First-principles data

Compound, Symmetry, Method, Remark, E_form [eV atom⁻¹], experiment
Cr2ZrTi2CN4, Imm2, r²SCAN, -, -1.3, -
Ni2CuAl, Pmmn, r²SCAN, -, -0.4, "Ni2CuAl (alloy, Pm-3m): formation enthalpy -155.6 kJ/mol (high-temperature direct reaction calorimetry)"
CaCoNi2Ga4, R-3m, MS-B86bl, doubtful: it includes the strain energy of another functional's geometry, -0.4, -
Cu2Bi2ZrO4Se2, I4/mmm, rev-vdW-DF2, -, -1.5, -